GdPdBi [F-43m]
functional: RPBE
lattice parameter along the a axis: 6.848 angstrom
experiment: a = 6.691 Å (300 K, powder X-ray diffraction)

NH6AsO4 [I-42d]
functional: rev-vdW-DF2
lattice parameter along the a axis: 7.618 angstrom
lattice constant c: 7.817 angstrom
experiment: a = 7.72, c = 7.76 Å (H2_2 (KH2PO4 type))

β-RuP4
functional: HSEsol
lattice parameter along the a axis: 4.676 angstrom
lattice parameter b: 7.099 angstrom
lattice constant c: 7.465 angstrom
lattice angle α: 111.20 deg
interaxial angle β: 90.37 deg
unit cell angle ∠(a, b): 100.39 deg
experiment: a = 4.713 Å (diffraction, on the paper's own axes)

CsVO3 [Pbcm]
functional: MS2
lattice parameter along the a axis: 5.500 angstrom
lattice parameter b: 12.356 angstrom
lattice constant c: 5.781 angstrom
experiment: a = 5.393, b = 12.249, c = 5.786 Å (diffraction, on the paper's own axes)

alpha-Co2SiO4
functional: DFT-LDA
lattice parameter along the a axis: 9.788 angstrom
lattice parameter b: 5.709 angstrom
lattice constant c: 4.785 angstrom
experiment: a = 10.284 Å (powder XRD with Si standard, on the paper's own axes)

CsCl-type RhGa
functional: rVV10
lattice parameter along the a axis: 3.062 angstrom
experiment: a = 3.003 Å (diffraction)

CsTa3O6(SeO3)2 [P-3m1]
functional: DFT (PBEsol)
lattice parameter along the a axis: 5.544 angstrom
lattice constant c: 10.671 angstrom
experiment: a = 5.515, c = 10.571 Å (293 K, diffraction)

orthorhombic PdS2 [Pbca]
functional: SCAN
lattice parameter along the a axis: 5.461 angstrom
lattice parameter b: 5.549 angstrom
lattice constant c: 7.892 angstrom
experiment: a = 5.46, b = 5.541, c = 7.531 Å (powder, on the paper's own axes)

orthorhombic CaCl2 [Pnnm]
functional: vdW-DF-cx
lattice parameter along the a axis: 6.160 angstrom
lattice parameter b: 6.458 angstrom
lattice constant c: 4.127 angstrom
experiment: a = 6.261, b = 6.429, c = 4.167 Å (298 K, X-ray powder diffraction, on the paper's own axes)

α-NiS [P6_3/mmc]
functional: vdW-DF2
lattice parameter along the a axis: 3.589 angstrom
lattice constant c: 5.541 angstrom
experiment: a = 3.428, c = 5.34 Å (B8 (NiAs type))

Ag2MoI4O14 [C2/c]
functional: RPBE
remark: it relaxed far from the starting structure
lattice parameter along the a axis: 13.881 angstrom
lattice parameter b: 7.023 angstrom
lattice constant c: 18.435 angstrom
interaxial angle β: 95.46 deg

rock-salt CsH
functional: vdW-DF-cx
lattice parameter along the a axis: 6.291 angstrom
experiment: a = 6.39 Å (powder, 300 K)